Simulation summary

crystal  space group  case  experimental value  method  remark  result
Fr2NaGaCl3F3  Fmm2  -  -  optB88-vdW  -  electron band mass 0.48 mₑ
CsRbAgSb  Ama2  +3% biaxial strain in the (001) plane  -  DFT-r2SCAN  -  volume per atom 42.4 Å³ per atom
Ga3AlN4  R3m  -0.8% uniaxial strain along [11-20]  Ga3AlN4 (alloy, P63mc): band gap = 3.95 eV (film, 106 nm, 300 K, spectroscopic ellipsometry)  DFT-PBEsol  -  theoretical lowest direct bandgap 2.087 eV
Sr2MnTeO6  I4/m  -  -  DFT-HSE06  not the ground state  electron band mass 0.38 mₑ
HfAu4Ag  C2/m  -  -  SevenNet-0 (machine-learned potential)  -  ΔEf -0.33 eV/atom
Sc2SbTe  R3m  -  -  DFT-PBEsol  -  lowest optical-branch frequency at the BZ center (negative for an imaginary mode) 108.0 1/cm; ρph(300 K) in the ab plane 37.04 μΩ·cm; phonon-limited electrical resistivity ρc at 300 K 100.7 μΩ·cm; electron-phonon coupling parameter 0.304; electron MFP at 300 K 4.594 nm
VMoSi3Ge  Cm  +3% biaxial strain in the (100) plane  -  DFT-r2SCAN  -  length of lattice vector a 8.452 Å; b lattice parameter 3.296 Å; c-axis length 6.583 Å; D_calc 5.966 g/cc; mean nearest-neighbour distance 2.574 Å; smallest first-neighbour distance of vanadium 2.591 Å
CdZn7S6Se2  P3m1  -  -  DFT-PBEsol  -  total (electronic + ionic) dielectric constant 9.4
Ga2AsSb  P3m1  -1.2% uniaxial strain along [11-20]  -  DFT-r2SCAN  without LO-TO splitting  maximum zone-center phonon frequency (no LO-TO splitting) 257 1/cm
Y2ScPt6Pd3  C2/m  -  -  DFT-HSE06  -  volume per atom 16.7 Å³ per atom
SrIr2As2  I4/mmm  -  -  PET-OMAD-S (machine-learned potential)  -  elastic tensor component C44 7.75 GPa; polycrystalline Poisson's ratio ν (Hill average) 0.358
HfTiMo2  P4/mmm  -  -  DFT-HSE06  -  volume per atom 17.2 Å³ per atom
La2Ag3AuSi4  C222  at 3 GPa  -  DFT-r2SCAN  -  lowest optical-branch frequency at the BZ center (negative for an imaginary mode) 75.83 1/cm
Ta2Se  P4/nmm  +3% biaxial strain in the (001) plane  -  HSE06+D3(BJ)  -  lowest optical-branch frequency at the BZ center (negative for an imaginary mode) 56.38 1/cm
Ag2HgSnSe2Te2  Fmm2  -  -  HISS+SOC  doubtful  theoretical electronic band gap 0.42 eV
Mg3Hg2ZnSe6  P3m1  -  -  DFT-r2SCAN  -  lowest optical-branch frequency at the BZ center (negative for an imaginary mode) 17.24 1/cm
TiGaSi  Cmcm  +1.2% biaxial strain in the (001) plane  -  DFT-r2SCAN  -  DOS near EF (about ±0.2 eV) 0.490 states/eV per atom; energy difference ΔE with respect to the unstrained lattice 3.017 meV/atom; direction-averaged in-plane stress σip (positive for tension) 2.547 GPa
MgHgS2  R3m  -  -  DFT-r2SCAN  -  ΔEf -0.91 eV/atom
AgCuHgSnTe4  I-4  at 4 GPa  -  PET-OMAD-S (machine-learned potential)  -  volume per atom 29.1 Å³ per atom
AgInAt4  I-4  -1.6% biaxial strain in the (001) plane  -  DFT-PBEsol  -  volume per atom 41.8 Å³ per atom
HfPbGe2O8  P2/m  -  -  AM05  -  electron band mass 0.21 mₑ
AgCuGa2Te3S  Cm  -  -  DFT-r2SCAN  -  avg. distance from Te to its 4 NNs 2.662 Å; avg. distance from S to its 4 NNs 2.375 Å
CaGeO3 perovskite  Pnma  -0.75% biaxial strain in the (100) plane  -  r2SCAN+D3(BJ)  -  lowest optical-branch frequency at the BZ center (negative for an imaginary mode) 153.5 1/cm; mean clamped-ion dielectric constant 4.019; n∞ (orientational average) 2.005
TiNi5P  P4/mmm  -  -  DFT-PBEsol  -  DOS near EF (about ±0.2 eV) 0.526 states/eV per atom; Voigt–Reuss–Hill shear modulus 80.09 GPa; isotropic Young's modulus in the Voigt–Reuss–Hill (VRH) scheme 213.3 GPa; elastic tensor component C11 295.6 GPa; elastic tensor component C12 174.8 GPa; elastic tensor component C13 166.0 GPa